Calculated properties

monoclinic nitrogen [C2/c, no. 15], at 8 GPa by PBEsol+D3(BJ) (remark: without LO-TO splitting) → highest Γ-point phonon frequency 2445 cm-1 [measured: N2 (Pa-3) at ambient pressure: highest zone-centre phonon = 2328 cm⁻¹ (Raman)]
tetragonal PbBa4TeSe4 [I4/m, no. 87] by GGA-PBEsol → K0 40 GPa
Mg2SeI2 [P-3m1] by rev-vdW-DF2 → hole effective mass mh* harmonically averaged over directions 0.506 m0, Hill shear modulus 15.01 GPa, VRH Young's modulus 37.63 GPa, C11 69.95 GPa, C12 18.73 GPa
SrPd2As2 [I4/mmm] by PET-OMat-S (machine-learned potential) → ΔEf -0.76 eV per atom
tetragonal GaInCu2S4 [I-42m, no. 121] by r²SCAN → cell volume per atom 19.8 Å³ per atom
Y3AlN [Pm-3m], +1.6% biaxial strain in the (111) plane, other dimensions held by GGA-PBEsol → c-axis resistivity scaling figure of merit (ρ0λ) 23.00 10⁻¹⁶ Ω m², ΔE vs. the undeformed cell 7.630 meV atom⁻¹, direction-averaged in-plane stress σip (positive for tension) 3.480 GPa
tetragonal AlZnBTe4 [I-4, no. 82] by SevenNet-0 (machine-learned potential) → ΔEf -0.19 eV per atom
rhombohedral Zn3Cd4S6Se [R3m, no. 160], at 1 GPa by HSE06 → calculated direct gap Eg,dir 1.754 eV
cubic manganese hexafluorozirconate [Fm-3m, no. 225], under biaxial strain of +1% in the (001) plane by PBEsol+DMFT → long-time d-shell moment in the paramagnet (maximum over sites) 4.920 Bohr magnetons, largest instantaneous d-electron local moment 4.928 Bohr magnetons
monoclinic BiCdAg [C2/m, no. 12], lattice fixed to that of AgZnBi by HSE06 → lowest ω_opt(Γ) (< 0 if imaginary) 22.78 cm-1
orthorhombic Ti3CN2 [Immm, no. 71] by GGA-PBEsol → bulk resistivity at room temperature 13.6 μΩ·cm
TaIrZn [Imm2], on the lattice of TaIrAu by r²SCAN → lowest ω_opt(Γ) (< 0 if imaginary) 79.41 cm-1